Calculated properties

We ran DFT-PBEsol on In3Ga2AlP6 (P-4m2) (remark: without LO-TO splitting) and found that its highest phonon wavenumber at q = 0 (without LO–TO splitting) is 428 1/cm. When GaAl<sub>3</sub>As<sub>2</sub>PSb (Pm) (+1% (001) biaxial strain, out-of-plane dimension fixed) is calculated with DFT-r2SCAN (remark: without LO-TO splitting), the highest phonon wavenumber at q = 0 (without LO–TO splitting) is 402 1/cm. When orthorhombic SiS<sub>2</sub> (Ibam) is calculated with DFT (LDA) (remark: without LO-TO splitting), the highest phonon wavenumber at q = 0 (without LO–TO splitting) is 622 1/cm. In the lab, it shows a highest zone-centre phonon of 630 cm⁻¹ (bulk chain structure of edge-sharing tetrahedra, Raman). We ran DFT-r2SCAN on AlAsS4 (I-4) (remark: without LO-TO splitting) and found that its highest phonon wavenumber at q = 0 (without LO–TO splitting) is 455 1/cm. We ran DFT-PBEsol on Rb<sub>2</sub>NaLiS<sub>2</sub> (P-4m2) (remark: without LO-TO splitting) and found that its highest phonon wavenumber at q = 0 (without LO–TO splitting) is 304 1/cm. When AgCu<sub>2</sub>I<sub>4</sub> (P-42m) is calculated with GFN1-xTB (tight binding) (remark: without LO-TO splitting), the highest phonon wavenumber at q = 0 (without LO–TO splitting) is 190 1/cm. We ran DFT-PBEsol on LiScAuTl (F-43m) (remark: without LO-TO splitting) and found that its highest phonon wavenumber at q = 0 (without LO–TO splitting) is 329 1/cm. We ran r2SCAN+D3(BJ)-ATM on Na<sub>2</sub>SnF<sub>6</sub> (P-31m) (remark: without LO-TO splitting) and found that its highest phonon wavenumber at q = 0 (without LO–TO splitting) is 576 1/cm. We ran DFT-r2SCAN on L12 FeCu3 (Pm-3m) (remark: not the ground state; without LO-TO splitting) and found that its highest phonon wavenumber at q = 0 (without LO–TO splitting) is 252 1/cm. When NbTi<sub>3</sub>Sb<sub>2</sub>P<sub>2</sub> (P3m1) (+1.5% [0001] uniaxial strain) is calculated with DFT-PBEsol (remark: without LO-TO splitting), the highest phonon wavenumber at q = 0 (without LO–TO splitting) is 429 1/cm. When MoPt<sub>4</sub> (I4/m) is calculated with DFT-r2SCAN (remark: without LO-TO splitting), the highest phonon wavenumber at q = 0 (without LO–TO splitting) is 171 1/cm. When GaIn2Sb3 (P3m1) is calculated with PET-OMAD-S (machine-learned potential) (remark: without LO-TO splitting), the highest phonon wavenumber at q = 0 (without LO–TO splitting) is 201 1/cm. When 1T-NbSe<sub>2</sub> (at 2 GPa) is calculated with GFN1-xTB (tight binding) (remark: without LO-TO splitting), the highest phonon wavenumber at q = 0 (without LO–TO splitting) is 286 1/cm. We ran DFT-PBEsol on Y<sub>4</sub>MoAl<sub>3</sub> (I4/mmm) (remark: without LO-TO splitting) and found that its highest phonon wavenumber at q = 0 (without LO–TO splitting) is 269 1/cm. We ran HISS on BaCuAlSi<sub>2</sub> (I-4m2) (remark: without LO-TO splitting) and found that its highest phonon wavenumber at q = 0 (without LO–TO splitting) is 384 1/cm. We ran PET-OMAD-S (machine-learned potential) on ScZrV<sub>2</sub>As<sub>2</sub> (I4mm) (remark: without LO-TO splitting) and found that its highest phonon wavenumber at q = 0 (without LO–TO splitting) is 285 1/cm.